{"formula": "monoclinic Br4HgPbTl2", "sg": "C2/m", "xc": "HISS+SOC", "calculated band gap [eV]": 2.32}
{"formula": "LaYMn2Os2P4", "sg": "C222", "xc": "vdW-DF3-opt2", "calculated band gap [eV]": 0.00}
{"formula": "fergusonite lutetium niobate", "case": "-1% biaxial strain in the (001) plane", "xc": "PBEsol0+SOC", "lowest ω_opt(Γ) (< 0 if imaginary) [cm⁻¹]": 119.8}
{"formula": "hexagonal Al5Nb", "sg": "P6322", "xc": "PET-MAD-S 1.6 (machine-learned potential)", "remark": "without LO-TO splitting", "highest Γ-point phonon frequency [cm⁻¹]": 361}
{"formula": "Sc3Hf2ZrNi6", "sg": "C2/m", "xc": "PET-OMat-S (machine-learned potential)", "Debye temperature from elastic constants [K]": 289.1}
{"formula": "orthorhombic AsIrTe", "sg": "Pca21", "xc": "GGA-PBEsol", "formation energy per atom [eV atom⁻¹]": -0.45}
{"formula": "Cu2O", "sg": "Pn-3m", "case": "at 2 GPa", "xc": "r²SCAN", "lattice parameter a [Å]": 4.225, "density [g cm⁻³]": 6.303, "average nearest-neighbor distance [Å]": 1.829, "min. Cu–1NN distance [Å]": 1.829, "longest center-to-vertex distance in the Cu coordination polyhedron [Å]": 1.829, "volumetric strain [%]": -1.504, "experiment": "Cu2O (Pn-3m) at ambient pressure: a = 4.25 Å, density = 6 g/cm³ (293 to 298 K)"}
{"formula": "trigonal Cu2Ga2LaSc", "sg": "P-3m1", "case": "at 3 GPa", "xc": "HSE", "volume per atom [Å^3/atom]": 19.0}
{"formula": "cubic NiS (nickel(II) sulfide)", "sg": "Fm-3m", "xc": "PBEsol+SOC", "calculated band gap [eV]": 0.00, "experiment": "NiS (hexagonal NiAs-type, low-temperature phase, P63/mmc): band gap = 0.15 eV (single crystal, optical reflectivity)"}
{"formula": "hexagonal AuCMo2", "sg": "P63/mmc", "xc": "PET-OMAD-S (machine-learned potential)", "remark": "without LO-TO splitting", "highest Γ-point phonon frequency [cm⁻¹]": 665}
{"formula": "cubic In3N4Y", "sg": "P-43m", "xc": "LDA", "remark": "doubtful", "directionally averaged long-wavelength refractive index": 2.878}
{"formula": "monoclinic In2LuN4Sc", "sg": "P2/m", "xc": "GGA-PBEsol", "direction-averaged hole mass m_h (harmonic mean) [m₀]": 0.396, "polycrystalline shear modulus in the Voigt-Reuss-Hill approximation [GPa]": 103.7, "Hill Young's modulus E_H [GPa]": 262.9, "Hill-averaged Poisson ratio": 0.268, "polycrystalline longitudinal sound velocity [km s⁻¹]": 6.211}
{"formula": "trigonal Mg2N2Sr", "sg": "P-3m1", "xc": "r²SCAN", "lowest ω_opt(Γ) (< 0 if imaginary) [cm⁻¹]": 139.9, "lattice thermal conductivity (κ_xx + κ_yy + κ_zz)/3 at room temperature [W/(m·K)]": 11.47, "κ_L (⊥ c, 300 K) [W/(m·K)]": 12.87, "c-axis lattice thermal conductivity at room temperature [W/(m·K)]": 8.686, "Tr(κ_L)/3 at room temperature with zero isotopic mass variance [W/(m·K)]": 11.67}
{"formula": "orthorhombic AsBGa3P3", "sg": "Amm2", "xc": "rev-vdW-DF2", "calculated minimum vertical band gap [eV]": 0.884}
{"formula": "cubic CrRu3", "sg": "Pm-3m", "xc": "HSE", "calculated band gap [eV]": 0.00}
{"formula": "SbGa3N3As", "sg": "P3m1", "xc": "rSCAN", "remark": "doubtful: it includes the strain energy of another functional's geometry", "formation energy per atom [eV atom⁻¹]": -0.01}
{"formula": "rhombohedral S3Si2", "sg": "R-3m", "xc": "BEEF-vdW", "D(E) averaged from about 0.2 eV below to about 0.2 eV above E_F [states/eV per atom]": 0.204}
{"formula": "hexagonal C2V3Zn", "sg": "P63/mmc", "xc": "r²SCAN+rVV10", "formation energy per atom [eV atom⁻¹]": -0.54}
{"formula": "Cs2KYNb2O8", "sg": "P3m1", "xc": "r²SCAN+D3(BJ)", "formation energy per atom [eV atom⁻¹]": -2.86}
{"formula": "monoclinic S5Sb4", "sg": "P21", "case": "at 3 GPa", "xc": "r²SCAN+D3(BJ)", "calculated minimum vertical band gap [eV]": 1.350}
{"formula": "rhombohedral AlCZr2", "sg": "R3m", "case": "on the lattice of Ti2AlC", "xc": "r²SCAN", "D(E) averaged from about 0.2 eV below to about 0.2 eV above E_F [states/eV per atom]": 0.606, "Fermi-surface average of v_F [10⁵ m/s]": 3.324}
{"formula": "hexagonal Sc2SeTe", "sg": "P-6m2", "xc": "GGA-PBEsol", "Debye temperature from elastic constants [K]": 335.1}
{"formula": "rhombohedral IrNaS2", "sg": "R-3m", "xc": "MACE-MPA-0 (machine-learned potential)", "formation energy per atom [eV atom⁻¹]": -0.51}
{"formula": "orthorhombic Mo2Pb3Sb", "sg": "Fmm2", "xc": "HSE", "bulk modulus B [GPa]": 118}
{"formula": "orthorhombic MgPd5", "sg": "Cmmm", "case": "at 1.5 GPa", "xc": "LDA", "volume per atom [Å^3/atom]": 14.2}
{"formula": "orthorhombic Ag3HfTi2Zr6", "sg": "Cmmm", "xc": "GGA-PBEsol", "polycrystalline longitudinal sound velocity [km s⁻¹]": 4.630, "speed of sound (shear waves, polycrystal) [km s⁻¹]": 2.360, "Debye temperature from elastic constants [K]": 291.1}
{"formula": "rhombohedral Cd3Hg2S4Se", "sg": "R3m", "case": "+3% biaxial strain in the (0001) plane", "xc": "Stillinger-Weber (force field)", "volume per atom [Å^3/atom]": 26.5}
{"formula": "cubic CsF3Ta", "sg": "Pm-3m", "case": "on the lattice of CsVF3", "xc": "SevenNet-l3i5 (machine-learned potential)", "highest zone-center phonon frequency of the computed cell [cm⁻¹]": 458.3}
{"formula": "tetragonal Ca2MgNSn", "sg": "P4/mmm", "xc": "GGA-PBEsol", "remark": "without LO-TO splitting", "highest Γ-point phonon frequency [cm⁻¹]": 599}
{"formula": "FrNa3I4", "sg": "Cmmm", "xc": "GGA-PBEsol", "calculated band gap [eV]": 3.07}
{"formula": "monoclinic Ba2GeO6Si", "sg": "P21", "xc": "GGA-PBEsol", "formation energy per atom [eV atom⁻¹]": -2.69}
{"formula": "orthorhombic CsRb3SeTe", "sg": "I212121", "xc": "r²SCAN", "m_e* [m₀]": 0.33}